Calculations on CdTe (cadmium(II) telluride) (under uniaxial strain of +0.8% in the [110] direction) with MACE-MPA-0 (machine-learned potential) yield an energy relative to the unstrained cell of 0.240 meV/atom and a uniaxial stress, positive in tension of 0.260 GPa.
With LDA, we obtain for LuBS3 (space group R-3c) an energy of formation of -1.23 eV per atom.
With HSE06@PBE, we obtain for rock-salt magnesium monosulfide (space group #225) a theoretical smallest direct gap of 4.958 eV.
With PET-OMAD-S (machine-learned potential), we obtain for Al5 Nb1 Ti2 (space group #123) (remark: without LO-TO splitting) a top optical phonon of 327 cm⁻¹.
When CaCO3 (R-3c) is measured, the thermal conductivity is 3.6 W/(m K) (calcite), the thermal conductivity is 0.046 W/(cm K) (single crystal, in the basal plane, at 273 or 293 K) and the thermal conductivity is 5.44 W/(m K) (calcite, single crystal, along c, 273 K). Calculations on calcite CaCO3 (space group R-3c) with PET-OMAD-S (machine-learned potential) yield a mean lattice thermal conductivity at 300 K of 3.079 W/(m K), a lattice thermal conductivity across the c axis at 300 K of 3.055 W/(m K), a lattice thermal conductivity along the c axis at 300 K of 3.127 W/(m K) and a mean lattice thermal conductivity at 300 K with a single isotope of each element of 3.094 W/(m K).
Measurements on unstrained BAs (F-43m) find a volume of 13.63 Å³/atom (diffraction). Calculations on c-boron monoarsenide ((111) biaxial strain, ε = -1.2%) with r2SCAN yield a volume of 13.4 Å³ per atom.
With r2SCAN, we obtain for hcp elemental magnesium (space group #194) (+1.5% (0001) biaxial strain, out-of-plane dimension fixed) a resistivity times mean free path, ρλ (in the basal plane) of 10.73 10⁻¹⁶ Ω m², a resistivity times mean free path, ρλ (along c) of 9.896 10⁻¹⁶ Ω m², an energy relative to the unstrained cell of 3.485 meV/atom and a mean in-plane stress, positive in tension of 1.396 GPa.
With LAK, we obtain for YScInN3 (space group P3m1) (remark: doubtful) a hole mass (harmonic mean over directions) of 0.460 m_e.